Formula  Symmetry  Case  Method  Remark  Result  measured
GeSi11  C2  +2.25% shear deformation between [100] and [010]  PBEsol  -  calculated energy band gap 0.31 eV  -
L21 FeCo2In  -  (001) plane strained biaxially by +3%, remaining dimensions unchanged  PBEsol  -  average distance from each atom to its closest neighbor 2.598 Å; minimum distance from In to its nearest neighbors 2.598 Å; d_max from In to its first coordination shell 2.598 Å  -
FeSi-type RuGe  -  -  r2SCAN  -  calculated energy band gap 0.20 eV  band gap 0.15 eV (B20 cubic, ceramic, electrical resistivity)
ordered RuGe0.5Si0.5  P21  -  PBE  -  a-axis length 4.807 Å; cell length b 4.816 Å; c-axis length 4.824 Å; D_calc 9.006 g/cm³; average distance from each atom to its closest neighbor 2.432 Å; lattice parameter β (conventional cell) 90.96 deg  -
HgBiO2  P4mm  at a pressure of 8 GPa  PBE  -  mean density of states in a window of roughly ±0.2 eV centred on E_F 0.901 states/eV per atom; mean carrier speed at the Fermi energy 1.808 10⁵ m/s  -
ordered KTa0.5Nb0.5O3  R3m  (0001) plane strained biaxially by +4.5%  PBE  -  average volume per atom 14.2 Å3/atom  -
Sr3TiMoO7  I4mm  (100) plane strained biaxially by +1%  PET-OMat-S (machine-learned potential)  -  average volume per atom 13.9 Å3/atom  -
ZrSiO4  I41/amd  (100) plane strained biaxially by +3%  PET-OMAD-S+D3(BJ) (machine-learned potential)  -  strain energy 29.14 meV atom⁻¹; average in-plane stress (tensile positive) 13.61 GPa  -
HfMoN2  P-6  +3% uniaxial strain along [0001]  WC  -  calculated energy band gap 0.00 eV  -
CoNi  R-3m  -  r2SCAN  doubtful: it includes the strain energy of another functional's geometry  ΔE relative to P2/m 8.80 meV atom⁻¹  -
ordered Pd3Li3ZnSn0.5Ge0.5  Fmm2  -  LDA  -  average volume per atom 13.7 Å3/atom  -
Pd2AuNiGe2  P-6m2  -  MACE-MPA-0 (machine-learned potential)  -  elastic modulus C11 173.4 GPa; elastic modulus C12 178.6 GPa; elastic modulus C13 96.59 GPa; elastic modulus C33 151.7 GPa; elastic modulus C44 10.52 GPa  -
KCuZrS3  Cmcm  -  PBE  -  average volume per atom 22.0 Å3/atom  -
V5B2Si  I4/mcm  (100) plane strained biaxially by -0.8%  PBEsol  -  average volume per atom 10.8 Å3/atom  unstrained V5B2Si (I4/mcm): volume 11.38 Å³/atom (diffraction)
IrCu2Al3  Fmm2  -  PBE  -  mean density of states in a window of roughly ±0.2 eV centred on E_F 0.329 states/eV per atom  -
W2SSe3  P3m1  +1.5% uniaxial strain along [1-100], other dimensions held  rVV10  -  strain energy 2.317 meV atom⁻¹; longitudinal stress in uniaxial tension (+) or compression (−) 2.703 GPa  -